Simulation summary

Ru2AuAl3 in No. 65 by vdW-DF3-opt1 -> cell volume per atom 14.0 Å³/atom
Ag2LiSbTe4 in No. 121 by DFT (r2SCAN) -> cell volume per atom 33.4 Å³/atom
Rb2PdOSe in Imm2 by rev-vdW-DF2 -> cell volume per atom 24.2 Å³/atom
NaGeAs in No. 160 by vdW-DF -> cell volume per atom 25.9 Å³/atom
Te2Se in R3m, -2.4% biaxial strain in the (0001) plane by r2SCAN+D3(BJ) -> cell volume per atom 29.9 Å³/atom
B2 NiMn in Pm-3m by hybrid DFT (HSE06) -> cell volume per atom 13.0 Å³/atom [expt.: volume = 13.23 Å³/atom (diffraction)]
Sc3GaAlN5 in No. 160, uniaxially strained by +3% along [0001] by DFT (r2SCAN) -> cell volume per atom 13.2 Å³/atom
Sr2Mg2PdPtSi4 in No. 21 by DFT (r2SCAN) -> cell volume per atom 19.6 Å³/atom